formula  space group  case  method  result  lab value
TaTiSi2  Cmmm, #65  (010) plane strained biaxially by +1.6%  DFT-LDA  lattice parameter a 3.566 Å; b 4.390 Å; lattice parameter c 7.564 Å; ρ 7.994 g/cm³; average nearest-neighbor distance 2.581 Å; min. Si–1NN distance 2.563 Å  -
HfZr2Nb2C2N3  Imm2  +0.8% uniaxial strain along [100]  DFT (PBEsol)  lattice parameter a 3.218 Å; b 4.501 Å; lattice parameter c 15.92 Å; ρ 8.829 g/cm³; average nearest-neighbor distance 2.229 Å; min. C–1NN distance 2.185 Å  -
Ga4TeSe3  P2/m, #10  (001) plane strained biaxially by +4.5%  r2SCAN+D3(BJ)  lattice parameter a 6.921 Å; b 4.017 Å; lattice parameter c 15.95 Å; ρ 4.819 g/cm³; average nearest-neighbor distance 2.495 Å; min. Te–1NN distance 2.662 Å  -
B1 hafnium carbide  -  -  DFT (PBEsol)  lattice parameter a 4.609 Å; ρ 12.92 g/cm³; average nearest-neighbor distance 2.305 Å  a = 4.638 Å, density = 12.67 g/cm³ (rock salt, theoretical density)
double perovskite Ba2MgWO6  Fm-3m  -  r2SCAN meta-GGA  lattice parameter a 8.114 Å; ρ 7.196 g/cm³; average nearest-neighbor distance 2.142 Å  a = 8.112 Å (diffraction)
MgBrI  P3m1, #156  ε_[11-20] = +0.8%, uniaxial  PBE+D3(BJ)  lattice parameter a 3.984 Å; lattice parameter c 6.517 Å; ρ 4.263 g/cm³; average nearest-neighbor distance 2.764 Å; min. I–1NN distance 2.874 Å; maximum distance from I to its first-shell neighbors 2.884 Å  -
c-sodium thioantimonate  -  -  r2SCAN meta-GGA  lattice parameter a 7.170 Å; ρ 2.873 g/cm³; average nearest-neighbor distance 2.570 Å  a = 7.191 Å (powder XRD)
double perovskite Ba2AgO6I  -  -  DFT (PBEsol)  lattice parameter a 8.418 Å; ρ 6.742 g/cm³; min. Ba–1NN distance 2.982 Å; maximum distance from Ba to its first-shell neighbors 2.982 Å  -